{"compound": "monoclinic ordered Cd0.2Zn0.8Te", "space_group": "Cm", "system": "neutral Zn vacancy (VZn) (site 4 of 4), 30-atom cell", "method": "DFT-LDA", "maximum site-projected spin moment [μ_B]": 0.000}
{"compound": "monoclinic Ag2Al2Se3S", "space_group": "C2", "method": "r2SCAN meta-GGA", "remark": "doubtful", "reciprocal of the direction-averaged inverse hole effective mass [mₑ]": 0.592}
{"compound": "tetragonal FePt2Ni", "space_group": "I-4m2", "system": "(100) facet, 3.7 Å film", "method": "AM05", "remark": "doubtful: it includes the strain energy of another functional's geometry", "γ_surf [J/m²]": 2.49}
{"compound": "fcc cobalt", "method": "r2SCAN+rVV10", "density of states N(E) averaged over approximately E_F ± 0.4 eV [states/eV per atom]": 0.729, "spin polarisation in the vicinity of the Fermi level [%]": -65.48, "maximum site-projected spin moment [μ_B]": 1.922, "measured": "Co (cubic close-packed (fcc), nanocrystalline, Fm-3m): ordered moment = 1.8 μB (film, 21.6 nm, for Co, 300 K, SQUID magnetometry)"}
{"compound": "ZrTiSiGe", "space_group": "Pm", "system": "(010) surface, 5.5 Å film", "method": "DFT (PBEsol)", "remark": "doubtful", "density of states N(E) averaged over approximately E_F ± 0.2 eV [states/eV per atom]": 0.458}
{"compound": "orthorhombic YbAgSe2", "space_group": "P212121", "system": "Pb substitutional on Ag (PbAg), 1 in 8", "method": "SCAN+rVV10", "remark": "doubtful", "density of states N(E) averaged over approximately E_F ± 0.4 eV [states/eV per atom]": 0.245}
{"compound": "Ca2Pd4InSn", "space_group": "P-3m1", "system": "(10-10) surface, 11.8 Å film", "method": "HSE06 hybrid DFT", "density of states N(E) averaged over approximately E_F ± 0.2 eV [states/eV per atom]": 0.416}
{"compound": "CaZn3Ga", "space_group": "I4mm", "method": "HSE06 hybrid DFT", "remark": "doubtful: it includes the strain energy of another functional's geometry", "enthalpy of formation [eV per atom]": -0.26}
{"compound": "orthorhombic In3Ga5P7As", "space_group": "Pmm2", "system": "neutral In vacancy (VIn) (site 1 of 3), 32-atom cell", "method": "HSE06 hybrid DFT", "remark": "doubtful: the moment doesn't fit the electron count, so bands are partly filled on this k-mesh", "calculated max. energy gap near E_F [eV]": 0.946, "calculated energy gap between occupied and unoccupied states [eV]": 0.000, "M_tot per cell [μ_B]": 0.750, "maximum site-projected spin moment [μ_B]": 0.086}
{"compound": "Li2TeI6", "system": "Sb substitutional on Te (SbTe) in a sheet, 1 in 7", "method": "r2SCAN meta-GGA", "remark": "doubtful: it includes the strain energy of another functional's geometry", "energy of substitution [eV]": -0.32}
{"compound": "InGa2AlO6", "space_group": "R-3", "method": "r2SCAN meta-GGA", "enthalpy of formation [eV per atom]": -2.23}
{"compound": "La8PtAu2", "system": "thin film exposing the (110) face, about 10 Å thick (on the ordered crystal's own axes)", "method": "HISS", "calculated E_gap [eV]": 0.00}